compound	space group	measured	functional	volume [Å³/atom]
Ir₅NaP₃	P4/nmm	-	DFT (r2SCAN)	15.3
TlHf₂N	P6₃/mmc	-	DFT (r2SCAN)	17.0
InLu₂Si₂	Pbam	-	DFT (r2SCAN)	20.5
In₃MgTe₄	I4̄2m	-	r2SCAN+rVV10	29.7
Al₄Sb₂Te₂Se	Cc	-	r2SCAN+rVV10	29.6
K5LiIn2NHS5	Cc	-	r2SCAN+rVV10	25.2
MoBiO₄Cl	C2/m	-	r2SCAN+D4	16.1
epsilon-indium monoselenide	-	-	r2SCAN+rVV10	29.4
WGa₂N₄	R3̄	-	r2SCAN+rVV10	13.6
TiScN	R3̄m	-	DFT (r2SCAN)	14.0
Mo₂NiO₇	P1̄	-	r2SCAN+U+rVV10	11.2
PdNi₂Te₂	P2₁/m	-	DFT (r2SCAN)	18.9
RbTiTe2	R-3m	-	r2SCAN+rVV10	31.2
Ti₁₆Sr₁₆O₄₇S	Fmm2	-	DFT (r2SCAN)	12.2
vanadium pentoxide	C2/m	V2O5 (Pmmn): volume = 12.80 Å³/atom (292 K, diffraction)	r2SCAN+D4	12.6
Na3Ba4CuTe4F4	P-42m	-	r2SCAN+rVV10	25.9
hafnium(IV) nitride	Imma	Hf3N4 (I-43d): volume = 10.75 Å³/atom (diffraction)	DFT-PBEsol	13.1
SnNi₂AgTe₂	P6₃/mmc	-	DFT (r2SCAN)	20.2
Ga₃Fe₄Ag₅Se₁₂	C2	-	DFT (r2SCAN)	24.2
Na2La2Ti2GeO10	I4/mmm	-	DFT (r2SCAN)	12.2
Be₄CoSi	F4̄3m	-	DFT (r2SCAN)	8.3
AuNa₂B₅O₉	P2₁2₁2₁	-	DFT (r2SCAN)	10.4
NaSc6RuI12	R-3	-	r2SCAN+rVV10	33.1
VZnMgBiO₆	Ama2	-	HSEsol	12.9